DFT results

When SnGe3Si8 (P3m1) is calculated with PBE (remark: doubtful: the gap is so narrow that the bands may be crossed or inverted), the computed smallest direct gap is 0.245 eV.
We ran LAK on tetragonal Al5N3As2 (No. 119) and found that its computed smallest direct gap is 0.613 eV.
When tetragonal ordered Mg0.5Zn0.5O (No. 122) (biaxially strained by +1% in the (100) plane) is calculated with GW (G0W0 from PBE), the computed smallest direct gap is 3.800 eV. As measured, Mg0.5Zn0.5O (alloy, P63mc) has a band gap of 4.5 eV (film).
We ran PBEsol+D3 on monoclinic Li6S2HI (No. 5) (biaxially strained by -3% in the (001) plane) and found that its computed smallest direct gap is 3.668 eV.
We ran r2SCAN on trigonal Ga3AlCu4O8 (No. 164) and found that its computed smallest direct gap is 2.094 eV.
We ran HSE06@PBE on a free-standing 2D crystal of Sb2S3 (uniaxially strained by +0.8% along a shortest lattice vector) and found that its computed smallest direct gap is 1.462 eV.
When rhombohedral ordered Ge0.2Si0.8 (No. 160) (uniaxial strain ε = +2% along [0001]) is calculated with r2SCAN, the computed smallest direct gap is 1.611 eV.
We ran HSE06 on trigonal Cd2PI (No. 156) (uniaxial strain ε = +1% along [11-20]) and found that its computed smallest direct gap is 0.717 eV.
When rhombohedral ZnCdSi2O6 (No. 146) (uniaxial strain ε = -1.5% along [1-100]) is calculated with AM05, the computed smallest direct gap is 3.204 eV.
We ran PBEsol0 on orthorhombic ordered InP0.4As0.6 (No. 44) and found that its computed smallest direct gap is 0.928 eV. Measurements on InP0.4As0.6 (alloy, F-43m) find a band gap of 0.79 eV (film, 77 K, photoluminescence).
We ran HSE06@PBE on Li5SbO5 (C2/m) and found that its computed smallest direct gap is 5.118 eV.
When orthorhombic ordered Ge0.5Si0.5O2 (No. 65) (biaxially strained by +1.5% in the (001) plane) is calculated with GW (G0W0 from PBE), the computed smallest direct gap is 4.734 eV.
We ran HSE06 on rhombohedral AlLaO3 (No. 167) (12 GPa) and found that its computed smallest direct gap is 5.430 eV. As measured, AlLaO3 (R-3c) at ambient pressure has a band gap of 5.6 eV (single crystal, optical measurement).
We ran PBE0 on trigonal AlGa3Y2N6 (No. 156) and found that its computed smallest direct gap is 3.312 eV.
We ran HSE06@PBE on AlN (F-43m) and found that its computed smallest direct gap is 5.347 eV. Measurements on AlN (F-43m) find a smallest direct gap of 5.93 eV (film, spectroscopic ellipsometry).
We ran HSEsol on trigonal AlInCu2O4 (No. 164) and found that its computed smallest direct gap is 3.074 eV.
When monoclinic TaSbO5 (No. 6) (+1.6% (100) biaxial strain, out-of-plane dimension fixed) is calculated with PBE, the computed smallest direct gap is 1.652 eV.
When cubic RuSi (No. 216) is calculated with GW (G0W0 from PBE), the computed smallest direct gap is 0.657 eV. In the lab, RuSi (P213) shows a band gap of 0.31 eV (activated resistivity).
We ran PBE on rhombohedral ordered Sc0.6Ga0.4N (No. 166) (constrained to the Sc3In2N5 lattice) and found that its computed smallest direct gap is 1.655 eV.
When defect chalcopyrite Ga2ZnTe4 is calculated with HSE06@PBE, the computed smallest direct gap is 1.674 eV. Measurements on it find a band gap of 1.35 eV (defect chalcopyrite, 298 K, structure assignment uncertain).
We ran HSE06@PBE on Sn4Ge4Te9S3 (P1) (-3% uniaxial strain along [100]) and found that its computed smallest direct gap is 0.763 eV.
When tetragonal Nb2PbLi2O7 (No. 139) is calculated with PBEsol, the computed smallest direct gap is 2.152 eV.
We ran GW (G0W0 from PBE) on trigonal InGa2P3 (No. 156) and found that its computed smallest direct gap is 1.657 eV.
We ran PBE0@PBE on trigonal ordered ZnS0.5Se0.5 (No. 156) and found that its computed smallest direct gap is 3.057 eV.
When Li3PS4 (I-42m) (+1.5% biaxial strain in the (110) plane) is calculated with GLLB-SC, the computed smallest direct gap is 4.872 eV.
When zinc-blende AlAs (F-43m) is calculated with GW (G0W0 from PBE), the computed smallest direct gap is 2.723 eV. As measured, it has a smallest direct gap of 2.95 eV (cubic).
When tetragonal Hf2Cu2RbCsN4 (No. 121) (biaxially strained by +1% in the (001) plane) is calculated with HSEsol, the computed smallest direct gap is 1.805 eV.
When tetragonal HfAl2PbO6 (No. 123) is calculated with LDA, the computed smallest direct gap is 3.032 eV.
When orthorhombic ZrPbO3 (No. 38) (biaxially strained by +1.5% in the (100) plane) is calculated with RPBE, the computed smallest direct gap is 3.089 eV.
We ran HSE06 on ZrHfSe4 (P-4m2) (at 0.5 GPa) and found that its computed smallest direct gap is 1.005 eV.
When 3C-SiC (No. 216) (uniaxial strain ε = +0.75% along [110]) is calculated with GW (G0W0 from PBEsol), the computed smallest direct gap is 5.512 eV. Experimentally, unstrained SiC (3C, F-43m) has a smallest direct gap of 6.0 eV (298 K).
When CdZnSe2 (P3m1) is calculated with PBE, the computed smallest direct gap is 0.620 eV. As measured, CdZnSe2 (alloy, F-43m) has a band gap of 2.1 eV (experimental value quoted from Adachi's 2009 compilation).